DFT results

* intermetallic TbPtIn$_{5}$ (P4/mmm, tetragonal), (113) slab: r2SCAN workfunction 4.00 eV
* platinum vanadium oxide (PtVO$_{4}$) (I4$_{1}$md, tetragonal): r2SCAN volume per atom 10.3 A^3/atom
* C$_{6}$H$_{14}$N$_{4}$ (P2$_{1}$/c, monoclinic), (010) slab: r²SCAN+rVV10 specific surface energy 0.17 J/m²
* HfHg (P4/nmm): isotropic Eliashberg theory in r²SCAN T$_{c}$ (iso. Eliashberg, r2SCAN) 4.3 K
* scheelite-type potassium tetraoxotechnetate(VII): r2SCAN volume per atom 16.8 A^3/atom [lab value: volume = 16.99 Å³/atom (diffraction)]
* defect chalcopyrite mercury selenogallate (I$\bar{4}$, tetragonal): HSE06 computed minimum direct band gap 1.90 eV [lab value: smallest direct gap = 1.95 eV (thiogallate, 300 K, optical)]
* ScAsTe (Pnma): r²SCAN+D4 crystallographic density D$_{x}$ 6.17 g/cm3, decomposition energy ΔE$_{d}$ (compound minus competing phases) 30 meV atom⁻¹
* monoclinic gadolinium molybdate: r²SCAN+U volume per atom 13.8 A^3/atom [lab value: volume = 13.74 Å³/atom (300 K, diffraction)]
* Ba$_{3}$Mn$_{2}$O$_{8}$ (barium hypomanganate) (R$\bar{3}$m, rhombohedral): r²SCAN+U formation energy from the elements -2.46 eV/atom
* V2Rh5Si (Pbam), (041) surface: r2SCAN workfunction 4.85 eV
* magnesium zirconium nitride (MgZr$_{5}$N$_{6}$) (C2/m, monoclinic), (131) slab: r2SCAN specific surface energy 1.54 J/m²
* intermetallic LiZrSn (P4/nmm, tetragonal): the relaxation of a second structure type (r²SCAN) computed Kohn–Sham gap change on transformation to the half-Heusler phase 0.00 eV, volume change on transformation to the half-Heusler structure 17.5 %
* BiInS2 (Cmcm): r2SCAN crystallographic density D$_{x}$ 6.20 g/cm3, decomposition energy ΔE$_{d}$ (compound minus competing phases) 188 meV atom⁻¹, cohesion energy 3.03 eV/atom, Fermi-level density of states 0.08 per eV per atom
* manganese boride (Mn$_{23}$B$_{6}$) (Fm$\bar{3}$m, cubic), (110) slab: r2SCAN specific surface energy 2.12 J/m²
* Sr3ZnNb2O9 (P-3m1): r2SCAN crystallographic density D$_{x}$ 5.63 g/cm3, decomposition energy ΔE$_{d}$ (compound minus competing phases) -6 meV atom⁻¹, cohesion energy 6.02 eV/atom [lab value: density = 5.667 g/cm³ (1:2 ordered hexagonal perovskite, theoretical density from lattice parameters)]
* Ti3Zn2Ga (P4/mmm): r2SCAN computed bandgap 0.00 eV